Calculated properties

Compound & Space group & Theory & Remark & Result & experimental value \\
\hline
In$_{2}$Al$_{3}$NAs$_{4}$ & No. 8 & r2SCAN & - & mass density 4.705 g/cm³; mean nearest-neighbour distance 2.289 Å; length of lattice vector a 20.53 Å; b 3.983 Å; unit-cell edge length c 5.583 Å; lattice angle β of the conventional cell 105.1 degrees & - \\
2H-AlN & - & PET-MAD-S 1.6 (machine-learned potential) & without LO-TO splitting & highest phonon wavenumber at q = 0 (without LO–TO splitting) 733 cm^-1 & AlN (F-43m): highest zone-centre phonon 646 cm⁻¹ (film, infrared spectroscopic ellipsometry) \\